Experiment gives BaTiO3 (Pm-3m) a = 3.98 Å (E2_1 (perovskite type), listed as cubic, diffraction).
Task: estimate the PBE+D3 result for cubic perovskite barium titanate.
Answer: lattice parameter along the a axis 3.992 Å

When CdS (P63mc) is measured, a = 4.14, c = 6.71 Å (hexagonal).
Q: What does PBE0 give for wurtzite cadmium sulfide (P63mc)?
A: The lattice parameter along the a axis is 4.167 Å and the lattice parameter c is 6.768 Å.

Experimentally, MnP4 (P-1) has a = 5.861, b = 5.104, c = 5.836 Å (diffraction, on the paper's own axes).
Q: What does DFT (LDA) give for 2-manganese tetraphosphide?
A: The lattice parameter along the a axis is 5.031 Å, the b-axis lattice constant is 5.734 Å, the lattice parameter c is 5.772 Å, the α is 107.38 degrees, the β is 115.88 degrees and the angle between the a and b axes is 93.91 degrees.

In the lab, CdCr2Se4 (Fd-3m) shows a = 10.755 Å (spinel).
Task: estimate the B3LYP result for spinel cadmium chromium selenide (Fd-3m).
Answer: lattice parameter along the a axis 10.974 Å

In experiments on Th2Se5 (Pbcn), a = 7.922, b = 10.716, c = 7.938 Å (diffraction, on the paper's own axes).
Q: What does rVV10 give for orthorhombic Th2Se5 (Pbcn)?
A: The lattice parameter along the a axis is 8.129 Å, the b-axis lattice constant is 10.863 Å and the lattice parameter c is 8.131 Å.

Task: estimate the revPBE result for Cs2Hg3I8 (Cm) (remark: it relaxed far from the starting structure).
Answer: lattice parameter along the a axis 8.064 Å, b-axis lattice constant 23.773 Å, lattice parameter c 9.072 Å and β 110.48 degrees

Experimentally, RbAuCl4 (C2/c) has b = 5.902 Å (crystal structure determination, on the paper's own axes).
Q: What does BEEF-vdW give for RbAuCl4 (C2/c)?
A: The lattice parameter along the a axis is 12.744 Å, the b-axis lattice constant is 6.065 Å, the lattice parameter c is 10.458 Å and the β is 102.16 degrees.

Measurements on ZrS3 (P21/m) find a = 5.124, b = 3.624, c = 8.98 Å (diffraction, on the paper's own axes).
Q: What does DFT-PBE give for monoclinic zirconium trisulfide (P21/m)?
A: The lattice parameter along the a axis is 5.194 Å, the b-axis lattice constant is 3.650 Å, the lattice parameter c is 9.900 Å and the β is 95.23 degrees.

In the lab, Sn2ZnSr2OS6 (P-421m) shows a = 9.664, c = 6.33 Å (tetragonal).
Q: What does HSE06+D3 give for tetragonal Sn2ZnSr2OS6 (P-421m)?
A: The lattice parameter along the a axis is 9.566 Å and the lattice parameter c is 6.262 Å.

Experiment gives Ni5Pr (P6/mmm) a = 4.957 Å.
Q: What does rVV10 give for hexagonal Ni5Pr (P6/mmm)?
A: The lattice parameter along the a axis is 5.017 Å and the lattice parameter c is 3.996 Å.

When FePt (P4/mmm) is measured, a = 2.72, c = 3.72 Å (tetragonal, primitive tetragonal cell, X-ray powder diffraction).
Q: What does HSE06+D3 give for L10 iron platinum (P4/mmm)?
A: The lattice parameter along the a axis is 2.713 Å and the lattice parameter c is 3.700 Å.

In experiments on Mn2P2O7 (C2/m), a = 6.62, b = 8.578, c = 4.538 Å (powder, 296 K, X-ray diffraction, on the paper's own axes).
Task: estimate the PBE+D3 result for thortveitite-type manganese pyrophosphate (remark: D3 may have made this false).
Answer: lattice parameter along the a axis 6.667 Å, b-axis lattice constant 8.559 Å, lattice parameter c 4.558 Å and β 102.91 degrees